First-principles data

Compound	Symmetry	Functional	Remark	Result	lab value
EuMg5Bi2Sb2	P-3m1	DFT-r2SCAN	-	largest atomic magnetic moment 6.92 μB; spontaneous magnetization 0.28 T; absolute DOS spin polarization at EF 94 %; energy change from FM to the most stable non-FM ordering 0.0 meV per magnetic atom	-
Fe2Co2Ir3Pd	R3m	DFT-r2SCAN	-	largest atomic magnetic moment 3.31 μB; spontaneous magnetization 1.55 T; absolute DOS spin polarization at EF 75 %; energy change from FM to the most stable non-FM ordering 18 meV per magnetic atom	-
CePtSi2	Cmcm	DFT-r2SCAN	-	largest atomic magnetic moment 0.87 μB; spontaneous magnetization 0.00 T; absolute DOS spin polarization at EF 0.0 %; energy change from FM to the most stable non-FM ordering -7 meV per magnetic atom	ordered moment 0.45 μB (for Ce, averaged over a spin-density wave, at 0.3 K, by neutron diffraction, on a polycrystal)
TaReCo	Imma	DFT-PBE	-	largest atomic magnetic moment 0.83 μB; spontaneous magnetization 0.00 T; absolute DOS spin polarization at EF 0.0 %; energy change from FM to the most stable non-FM ordering -20 meV per magnetic atom	-
La3FeO5	P63mc	r²SCAN+U	-	largest atomic magnetic moment 2.70 μB; spontaneous magnetization 0.00 T; energy change from FM to the most stable non-FM ordering -8 meV per magnetic atom	-
Ag2O	R-3m	DFT-PBE	-	largest atomic magnetic moment 0.30 μB; spontaneous magnetization 0.11 T; absolute DOS spin polarization at EF 66 %; energy change from FM to the most stable non-FM ordering 7 meV per magnetic atom	-
MnCoZnGe	F-43m	DFT-r2SCAN	-	largest atomic magnetic moment 3.36 μB; spontaneous magnetization 0.93 T; absolute DOS spin polarization at EF 50 %; energy change from FM to the most stable non-FM ordering 82 meV per magnetic atom	-
KFeI4	P4/nbm	DFT-r2SCAN	-	largest atomic magnetic moment 3.71 μB; spontaneous magnetization 0.00 T; energy change from FM to the most stable non-FM ordering -27 meV per magnetic atom	-
Li3MnSnP3	Pmmn	DFT-r2SCAN	-	largest atomic magnetic moment 3.80 μB; spontaneous magnetization 0.00 T; energy change from FM to the most stable non-FM ordering -554.7 meV per magnetic atom	-
CaMnGe2O6	C2/c	DFT-r2SCAN	-	largest atomic magnetic moment 4.16 μB; spontaneous magnetization 0.00 T; energy change from FM to the most stable non-FM ordering -13 meV per magnetic atom	ordered moment 4.44 μB (for Mn, 1.4 K, neutron powder diffraction)
EuMgF4	Cmc21	DFT-r2SCAN	the magnetic order is undecided	largest atomic magnetic moment 6.78 μB; spontaneous magnetization 1.02 T; energy change from FM to the most stable non-FM ordering 0.0 meV per magnetic atom	-
RuTcI4Cl2	C2/m	HSE06+D3	-	largest atomic magnetic moment 1.94 μB; spontaneous magnetization 0.00 T	-